compound & symmetry & case & theory & remark & result & measured \\
\hline
KNaZn$_2$F$_6$ & Fm$\bar{3}$m & at 6 GPa & HSE03 & - & calculated band gap 5.64 eV & - \\
WMoSeS$_2$Te & - & free-standing 2D crystal, +0.8% uniaxial strain along a shortest lattice vector & PBEsol & - & in-plane transverse strain -0.154 % & - \\
CdZnTe$_2$ & R3m & at 1 GPa & PBE & - & a 4.480 Å; c 22.11 Å; density 5.614 g/cc; average nearest-neighbour interatomic distance 2.705 Å; minimum first-shell distance around Zn 2.655 Å; maximum distance from Zn to its first-shell neighbors 2.709 Å & - \\
Ge$_4$SSe$_7$ & C2 & +1.5% biaxial strain in the (010) plane, other dimensions held & r2SCAN & - & conduction-band effective mass 0.82 m_0 & - \\
HgGaSSe & - & free-standing 2D crystal, +2% biaxial strain in its plane & r2SCAN & doubtful & WF 6.32 eV & - \\
CdMgSSe & P3m1 & -0.75% biaxial strain in the (0001) plane & PBEsol & - & V/N 25.1 Å3/atom & - \\
W$_2$Ta$_2$Se$_7$Te & Pm & - & HSE03 & - & calculated band gap 0.00 eV & - \\
NaSn$_2$As$_2$ & R$\bar{3}$m & +2.4% uniaxial strain along [1-100] & PBEsol & - & c 27.43 Å; density 5.318 g/cc; average nearest-neighbour interatomic distance 2.763 Å; minimum first-shell distance around Na 3.072 Å; maximum distance from Na to its first-shell neighbors 3.101 Å; mean lateral strain ε$_{lat}$ -0.690 % & unstrained NaSn2As2 (trigonal layered, SnAs bilayers, R-3m): a = 4.004, c = 27.594 Å (hexagonal setting, powder XRD) \\
AgCu$_5$Sb$_2$ & Amm2 & - & PBE & - & maximum distance from Sb to its first-shell neighbors 3.278 Å & - \\
Zr$_3$Ti$_4$N$_7$ & R3m & +3% uniaxial strain along [0001], other dimensions held & PBE & - & average nearest-neighbour interatomic distance 2.209 Å; minimum first-shell distance around Zr 2.286 Å; maximum distance from Zr to its first-shell neighbors 2.293 Å & - \\
Sc$_2$InN$_3$ & Immm & - & PBE & - & calculated smallest valence-to-conduction band gap at the same k-point 1.643 eV & - \\
Ga$_3$AlP$_3$Sb & Amm2 & - & LDA & - & V/N 21.7 Å3/atom & - \\